## Ba2O6TiZr (P4/mmm), at 10 GPa
LDA results
calculated bandgap: 1.84 eV
expt.: Ba2O6TiZr (alloy, Pm-3m) at ambient pressure: band gap = 3.3 eV (diffuse reflectance)

## GeK2O4Pb (C2)
PBEsol results
static k value: 14.0

## Al5InP6 (Cm)
LDA results
calculated bandgap: 1.61 eV

## Au2In6Sn (P-3m1), P3m1 order with 17% unlike pairs
PET-MAD-S 1.6 (machine-learned potential) results
formation energy per atom: -0.18 eV per atom

## rhombohedral aluminum carbide, uniaxial strain ∥ [0001]: +1%
PBE+D3(BJ) results
volume: 11.6 Å³ per atom
expt.: unstrained Al4C3 (R-3m): volume = 11.42 Å³/atom (diffraction)

## Cd2AsBr, sheet, +2.4% uniaxial strain in its plane, at right angles to a shortest lattice vector
PET-OMat-S (machine-learned potential) results
strain-induced change in total energy: 2.134 meV per atom
uniaxial membrane stress (negative in compression): 0.649 N/m

## CdHfO2Se (P4/mmm)
PBEsol results
volume: 17.6 Å³ per atom

## α-lead(II) oxide (P4/nmm), (001)-plane biaxial strain: +2.25%
vdW-DF-cx results
electron effective mass m*: 0.30 mₑ

## Janus SnSSe (P3m1), +2.4% biaxial strain in the (0001) plane
PBE+D3(BJ) results
volume: 24.5 Å³ per atom

## GeSi3TaTi3 (Pm)
PET-OMAD-S (machine-learned potential) results
incompressibility: 152 GPa

## HfZrS2Se2 (P-3m1), +3% uniaxial strain along [1-100], other dimensions held
PBEsol results
remark: doubtful: the gap is so narrow that the bands may be crossed or inverted
calculated bandgap: 0.12 eV

## open-framework Si (Si24) (Cmcm)
LDA results
arithmetic mean of the Voigt and Reuss shear moduli: 47.84 GPa
E_VRH: 120.6 GPa
E − E(diamond structure): 99.85 meV per atom
VRH Poisson's ratio: 0.260
empirical Vickers hardness estimate: 7.224 GPa
expt.: Si (Fd-3m): shear modulus = 64.1 GPa, Young's modulus = 165 GPa; Si (cubic, Fd-3m): Knoop hardness = 1150 kgf/mm² (298 K); Si (diamond, Fd-3m): Poisson's ratio = 0.22 (single crystal)

## KLiO6Ta2 (R3), at 3 GPa
PBE results
calculated E_g^dir: 3.094 eV

## orthorhombic OsB2 (Pmmn)
WC results
remark: doubtful: it includes the strain energy of another functional's geometry
formation energy per atom: -0.26 eV per atom

## AgN4Sc2Ti (P-6m2)
vdW-DF-C09 results
remark: doubtful: it includes the strain energy of another functional's geometry
formation energy per atom: -1.41 eV per atom

## HgZnTe2 (P-4m2), -2.25% uniaxial strain along [110], other dimensions held
Stillinger-Weber (force field) results
remark: without LO-TO splitting
maximum zone-center phonon frequency (no LO-TO splitting): 266 1/cm

## boron nitride, isolated sheet
PBE results
ionization potential: 5.82 eV

## AlGaIn2Se6 (Cm)
PBE results
remark: doubtful: it includes the strain energy of another functional's geometry
formation energy per atom: -0.60 eV per atom

## Ag2CrF8Li3 (R-3m)
r2SCAN results
largest atomic spin magnetic moment: 2.880 μ_B

## eta2-AlCu, (001)-plane biaxial strain: +3%
EAM (force field) results
volume: 13.7 Å³ per atom
expt.: unstrained AlCu (C2/m): volume = 14.03 Å³/atom (diffraction)

## AlAsBSb (R3m), (0001)-plane biaxial strain: +0.75%
PBE+D3(BJ) results
volume: 21.2 Å³ per atom

## WRh3 (P63/mmc)
rSCAN results
volume: 14.0 Å³ per atom
expt.: volume = 14.00 Å³/atom (diffraction)

## rock-salt cesium bromide (Fm-3m)
GW (G0W0@PBE) results
calculated bandgap: 6.74 eV
expt.: CsBr (Pm-3m): band gap = 7.18 eV

## AlIn2Sb3 (I-4m2)
PBEsol results
arithmetic mean of the Voigt and Reuss shear moduli: 23.58 GPa
E_VRH: 60.54 GPa
elastic modulus C11: 82.77 GPa
elastic modulus C12: 21.73 GPa
elastic modulus C13: 35.85 GPa